Crystal, Symmetry, System, Theory, Remark, Result, measured
tetragonal In3Sc4N7, I4/mmm, -0.5% biaxial strain in the (001) plane, PET-MAD-S 1.6 (machine-learned potential), -, "energy relative to the unstrained cell 0.658 meV/atom; mean in-plane stress, positive in tension -1.800 GPa", -
triclinic C16H10ZnN4O2, P-1, -, HSE06+D3(BJ), -, theoretical band gap 3.46 eV, -
tetragonal ZrPb2O4, I4/mmm, at 12 GPa, evGW0@PBEsol, -, theoretical smallest direct gap 2.385 eV, -
trigonal Ga3B3As4Bi2, P3m1, +1.5% uniaxial strain along [11-20], PET-OMAD-S (machine-learned potential), -, volume 20.5 Å³/atom, -
BiSb3Te6, C2/m, C2/m order with 47% unlike pairs, DFT (r2SCAN), doubtful: it includes the strain energy of another functional's geometry, formation energy 0.02 eV/atom, -
tetragonal S, P42/mnm, at 4 GPa, DFT (LDA), -, volume 18.0 Å³/atom, S (Fddd) at ambient pressure: volume = 25.52 Å³/atom (diffraction)
trigonal Pd2HfO6, P-31m, -, hybrid DFT (HSE06), -, theoretical band gap 2.84 eV, -
hexagonal Ga3PtCd3Ge2, P-62m, -, DFT (r2SCAN), doubtful, density of states within about 0.2 eV of the Fermi level 0.380 states/eV per atom, -
tetragonal InCu2BTe4, I-4, -, SevenNet-0 (machine-learned potential), -, lowest optical phonon at the zone centre (negative if imaginary) 46.13 cm⁻¹, -
orthorhombic BrI, Cmcm, "-3% biaxial strain in the (001) plane, other dimensions held", DFT (LDA), -, theoretical smallest direct gap 1.436 eV, -
orthorhombic RhCoAs2, Pmc21, -, DFT (LDA), doubtful: it includes the strain energy of another functional's geometry, formation energy -0.42 eV/atom, -
MgCoIr2B, P4/mmm, -, PBEsol+DMFT, -, theoretical band gap 0.00 eV, -
trigonal Ga2ZnGeO6, P-3m1, -, BEEF-vdW, -, elastic constant C44 15.63 GPa; Poisson's ratio (Hill average) 0.265, -
rhombohedral ZrAl2SrO6, R32, -, DFT (r2SCAN), -, volume 10.2 Å³/atom, -
Na2Se5, C2/m, -, DFT (PBEsol), -, shear modulus (Hill average) 7.59 GPa; Young's modulus (Hill average) 20.95 GPa; Poisson's ratio (Hill average) 0.380; longitudinal speed of sound in a polycrystal 3.011 km/s; transverse speed of sound in a polycrystal 1.325 km/s; elastic Debye temperature 154.0 K, -
monoclinic ReMo4S9Te, Cm, -0.8% biaxial strain in the (001) plane, HSE06+D3(BJ), "doubtful: the cells may be in different spin or electronic states, so their differences needn't come from the stated change", magnetic moment 0.04 μB/atom, -
rhombohedral Co3NiGe3Si, R3, -, optB88-vdW, -, theoretical band gap 0.00 eV, -
PdGeS2Se, C2/m, -0.75% biaxial strain in the (010) plane, HLE17, -, theoretical smallest direct gap 1.645 eV, -
hexagonal AlW2TaC2, P63/mmc, -, LAK, -, theoretical band gap 0.00 eV, -
K2NiF4-type SnBa2O4, -, at 3 GPa, B3LYP, -, theoretical band gap 4.94 eV, -
tetragonal InSrN, P4/nmm, -, rev-vdW-DF2, -, density of states within about 0.2 eV of the Fermi level 0.176 states/eV per atom, -
orthorhombic Sn3TiO8, Immm, +2% biaxial strain in the (001) plane, rigid-ion Morse (force field), -, "energy relative to the unstrained cell 14.60 meV/atom; mean in-plane stress, positive in tension 9.650 GPa", -
Heusler MnCo2Si, Fm-3m, +1% biaxial strain in the (111) plane, hybrid DFT (HSE06), -, magnetic moment 1.26 μB/atom, "unstrained MnCo2Si (Fm-3m): saturation moment per atom = 1.195 μB (single crystal, 5 K, SQUID magnetometry)"
orthorhombic Cr2HfN, Cmmm, -, hybrid DFT (HSE06), -, theoretical band gap 0.00 eV, -